Computed values

Hg2Cd2O3Te (space group P4/mmm) was studied in MACE-MPA-0 (machine-learned potential), where its cell volume per atom equals 19 Å³ per atom.

zinc-blende hafnium carbide was studied in PET-OMAD-S (machine-learned potential), where its bulk modulus equals 158 GPa. When HfC (Fm-3m) is measured, the bulk modulus is 242 GPa (room-temperature experiment of Brown et al. 1966).

Within DFT-HSE06, PbSnAs2 (space group R3m) is found to have a calculated direct band gap of 0.922 eV.

Cs2CuF6 (space group Fm-3m) (uniaxial strain ∥ [111]: -2%) was studied in DFT-PBE, where its magnetic moment equals 0.1 Bohr magnetons per atom.

Within DFT-PBEsol, PbSi4C5 (space group I-4m2) is found to have a G_VRH of 141.3 GPa, a Young's modulus E in the Hill approximation of 340.6 GPa, an elastic modulus C11 of 426.5 GPa, an elastic modulus C12 of 32.53 GPa and an elastic modulus C13 of 124.6 GPa.

Y2BiSbO7 (space group Imma) was studied in MACE-MPA-0 (machine-learned potential), where its bulk modulus equals 142 GPa.

molybdenum sulfide selenide (space group C2/m) (biaxial ε∥ = +1%, (100) plane) was studied in GFN1-xTB (tight binding) (remark: doubtful: it relaxed to a cell whose proportions differ from the given one's by over 8%), where its calculated direct band gap equals 1.167 eV.

Within PET-OMat-S (machine-learned potential), ordered Hf0.125Ti0.875Si (space group Pm) (biaxial ε∥ = -4.5%, (001) plane) is found to have an energy relative to the unstrained structure of 54.83 meV/atom and an average in-plane stress (σxx + σyy)/2 (tensile > 0) of -13.17 GPa.

Within DFT-PBE, silver is found to have an average band velocity magnitude at EF of 14.57 10⁵ m/s.

Within PBE+rVV10L, Hf2MoCN2 (space group P3m1) (-0.5% biaxial strain in the (0001) plane) is found to have a calculated E_gap of 0.0 eV.

Within DFT-r2SCAN, Mn3ZnN (space group Pm-3m) (on the lattice of Ni3ZnN) is found to have a N(E) within ~0.2 eV of EF of 0.482 states/eV per atom, a near-EF spin polarization of -27.12 % and a maximum atom-resolved spin moment of 3.181 μB. In experiments on unstrained Mn3ZnN (cubic, Pm-3m), the ordered moment is 1 μB (for Mn, 4.2 K, Mn II site).

Within DFT-PBE, CuPt-ordered In0.5Ga0.5Sb (remark: without LO-TO splitting) is found to have a highest-frequency Γ mode without LO–TO splitting of 197 cm^-1.